Computed values

Task: estimate the HSE06 result for cubic double perovskite barium bismuth oxide.
Answer: calculated band gap 0.38 eV

When WZn3N4 (Pmn21) is measured, the band gap is 4.0 eV (powder, diffuse reflectance).
Task: estimate the HSE06 result for cation-ordered wurtzite WZn3N4.
Answer: calculated band gap 3.85 eV

Q: What does HSE06 give for CaCuAs (P63/mmc)?
A: The calculated band gap is 0.52 eV.

Q: What does r2SCAN+rVV10 give for Pb3I4Br2 (R-3m, #166)?
A: The calculated band gap is 2.50 eV.

Measurements on SrS2 (C2/c) find a band gap of 2.47 eV (nanostructure, diffuse reflectance).
Task: estimate the HSE06 result for strontium disulfide (C2/c, #15).
Answer: calculated band gap 2.50 eV

Task: estimate the HSE06 result for Li15Mg2Ga15O32 (lithium magnesium gallium oxide) (R-3m, #166).
Answer: calculated band gap 5.71 eV

Measurements on CdGa2Se4 (I-4) find a band gap of 2.47 eV (powder, 295 K, diffuse reflectance).
Task: estimate the HSE06 result for defect chalcopyrite cadmium selenogallate (I-4, #82).
Answer: calculated band gap 2.44 eV

Task: estimate the HSE06 result for BaInAlTe4 (P4/nbm).
Answer: calculated band gap 1.84 eV

Task: estimate the HSE06 result for Na2B3N3S (P321, #150).
Answer: calculated band gap 3.18 eV

Q: What does r2SCAN give for Ba2Pd3Ge (barium palladium germanide) (R-3m, #166)?
A: The calculated band gap is 0.00 eV.

Task: estimate the HSE06 result for Rb2PdI4 (rubidium palladium iodide) (P4/mmm, #123).
Answer: calculated band gap 1.72 eV

Task: estimate the r2SCAN result for NbGeAs (P4/nmm, #129).
Answer: calculated band gap 0.00 eV

Q: What does HSE06 give for potassium trifluorostannate(II) (Pnma, #62)?
A: The calculated band gap is 4.94 eV.

Q: What does HSE06 give for CsLaBe4N4 (cesium lanthanum beryllium nitride) (P4/mbm, #127)?
A: The calculated band gap is 1.83 eV.

Task: estimate the HSE06 result for HfMoS (P4/nmm).
Answer: calculated band gap 0.00 eV

Q: What does HSE06 give for Cs2SiTeSe2 (C2/m)?
A: The calculated band gap is 2.27 eV.

Q: What does r2SCAN+rVV10 give for YbCuC (C2/m)?
A: The calculated band gap is 0.00 eV.

Q: What does GW (G0W0@r2SCAN) give for RbYS2O8 (P-3m1, #164)?
A: The calculated band gap is 9.04 eV.

Task: estimate the r2SCAN result for cristobalite-type phosphoryl nitride (I212121, #24).
Answer: calculated band gap 5.81 eV

Q: What does r2SCAN give for KHgF3 (potassium mercury fluoride) (R3m, #160)?
A: The calculated band gap is 2.72 eV.

Q: What does r2SCAN+rVV10 give for CsCo2Sb2 (cesium cobalt antimonide) (I4/mmm, #139) (without spin polarization)?
A: The calculated band gap is 0.00 eV.

Task: estimate the r2SCAN+rVV10 result for Ga5Ag5Te6S4 (P2, #3).
Answer: calculated band gap 0.89 eV

Task: estimate the r2SCAN result for Sr2CuO4 (strontium copper oxide) (I4/mmm, #139).
Answer: calculated band gap 0.00 eV

Task: estimate the HSE06 result for zirconium(IV) bromide (Pca21, #29).
Answer: calculated band gap 3.86 eV

Q: What does HSE06 give for HfSc2O4I2 (P-3m1, #164)?
A: The calculated band gap is 2.67 eV.

Q: What does r2SCAN+rVV10 give for ZnInAlSe4 (R3m)?
A: The calculated band gap is 0.49 eV.

Task: estimate the HSE06 result for RaBe2O3 (radium beryllium oxide) (R3, #146).
Answer: calculated band gap 4.16 eV

Q: What does PBE give for KPt2Ge2 (potassium platinum germanide) (I4/mmm, #139)?
A: The calculated band gap is 0.00 eV.

Q: What does HSE06 give for BiZnO2Cl (P4/nmm)?
A: The calculated band gap is 0.00 eV.

Q: What does r2SCAN give for LS2 (Ccc2, #37)?
A: The calculated band gap is 5.95 eV.

Task: estimate the DD-r2SCANH with spin-orbit coupling result for GaRhCl6 (Fdd2).
Answer: calculated band gap 4.58 eV

When BeAl2O4 (Pnma) is measured, the band gap is 9.0 eV (approximate value).
Task: estimate the DD-r2SCANH result for olivine-type beryllium aluminium oxide.
Answer: calculated band gap 10.47 eV